Computed values

| formula | symmetry | case | method | remark | highest optical phonon frequency at Γ [cm^-1] | measured |
|---|---|---|---|---|---|---|
| SnGeSi2O8 | Pmmm | - | rigid-ion Morse (force field) | without LO-TO splitting | 982 | - |
| rhombohedral Hf₂Zr₂CN₃ | R3m, #160 | - | PET-OMat-S (machine-learned potential) | without LO-TO splitting | 596 | - |
| perovskite CsCdF₃ | - | - | PET-OMat-S (machine-learned potential) | without LO-TO splitting | 339 | - |
| CdI₂ | - | freestanding sheet | PBEsol | without LO-TO splitting | 147 | - |
| zinc-blende InSb | F-43m | -1.5% biaxial strain in the (001) plane | PET-OMat-S (machine-learned potential) | without LO-TO splitting | 166 | unstrained InSb (zinc blende, F-43m): highest zone-centre phonon 180 cm⁻¹ (Raman spectroscopy) |
| 2H-SiC | P63mc | -0.75% biaxial strain in the (0001) plane | Vashishta (force field) | without LO-TO splitting | 1018 | unstrained SiC (3-layer polytype, F-43m): highest zone-centre phonon 795 cm⁻¹ (Raman) |
| trigonal Li₁₈Ga₅Si₃ | P3m1, #156 | - | PET-OMat-S (machine-learned potential) | without LO-TO splitting | 433 | - |
| cubic Na₃TaS₄ | P4̄3m, #215 | - | PBEsol | without LO-TO splitting | 428 | - |
| Si | Ia-3 | - | LDA | without LO-TO splitting | 461 | Si (Fd-3m): highest zone-centre phonon 520.9 cm⁻¹ (Raman) |
| monoclinic AuInI₄ | C2/m, #12 | - | MACE-MPA-0+D3(BJ) (machine-learned potential) | without LO-TO splitting | 140 | - |
| TaSe₂ | - | freestanding sheet, -0.75% uniaxial strain along the shortest lattice vector | PBE | without LO-TO splitting | 253 | - |
| monoclinic ordered Sc₀.₂₅Ga₀.₂₅Al₀.₅N | Pm, #6 | +1.6% isotropic strain within the (001) plane | PBE | without LO-TO splitting | 678 | - |